DFT results

HSE06 predicts that BaSi<sub>2</sub> (P6/mmm, hexagonal) (-2% (11-20) biaxial strain) (remark: without LO-TO splitting) has a top zone-centre optical mode of 449 1/cm. When BaSi2 (orthorhombic, Pnma) is measured, the highest zone-centre phonon is 486 cm⁻¹ (film, Raman microscopy).
HSE06 predicts that AlB<sub>2</sub>P<sub>2</sub>As (I-4m2, tetragonal) (+1.5% (100) biaxial strain) has a computed E<sub>g</sub> of 1.25 eV.
HSE06 predicts that AgY<sub>2</sub>Sc (P4/mmm, tetragonal) (at the lattice parameters of MgY<sub>2</sub>Sc) has a computed E<sub>g</sub> of 0.00 eV.
r2SCAN predicts that B<sub>2</sub>In<sub>2</sub>PAs<sub>3</sub> (Cm, monoclinic) has a volume per atom of 20.0 Å^3/atom.
r2SCAN-L predicts that GeP<sub>2</sub> (Pa-3, cubic) has a DOS near E<sub>F</sub> (about ±0.4 eV) of 0.255 states/eV per atom.
PBEsol+U gives MgAs<sub>2</sub>O<sub>6</sub> (C2/m, monoclinic) a computed E<sub>g</sub>^dir of 2.542 eV.
r2SCAN gives Sn<sub>2</sub>CGe (P6<sub>3</sub>mc, hexagonal) a DOS near E<sub>F</sub> (about ±0.2 eV) of 0.173 states/eV per atom.
HSE06 predicts that Ba<sub>2</sub>Sr<sub>2</sub>InGa<sub>3</sub>Al<sub>4</sub> (I4mm, tetragonal) ([110], [001] shear strain component = +3%) has a computed E<sub>g</sub> of 0.00 eV.